Simulation summary

compound & space group & system & method & result & observed \\
\hline
La$_6$IrCoPt$_2$ & R3, rhombohedral & yttrium substituting for lanthanum (site 2 of 2), 1 in 24 & GGA-PBEsol & near-Fermi-level density of states (DOS, window half-width ≈ 0.4 eV) 0.779 states/eV per atom & - \\
CaPtAs & P$\bar{6}$m2, hexagonal & (11$\bar{2}$0) face, 6.3 Å film & GGA-PBEsol & calculated band gap 0.00 eV & bulk CaPtAs (I41md): band gap 0 eV (a metal, no gap) \\
Ca$_2$Rh$_3$Al & R$\bar{3}$m, rhombohedral & neutral aluminum-on-calcium antisite defect, 24-atom cell & SOGGA & near-Fermi-level density of states (DOS, window half-width ≈ 0.4 eV) 0.682 states/eV per atom & - \\
KNaGdTaO$_5$ & P4/nmm, tetragonal & (100) face, 8.5 Å film & HSE & net magnetic moment μ 0.78 μB per atom & - \\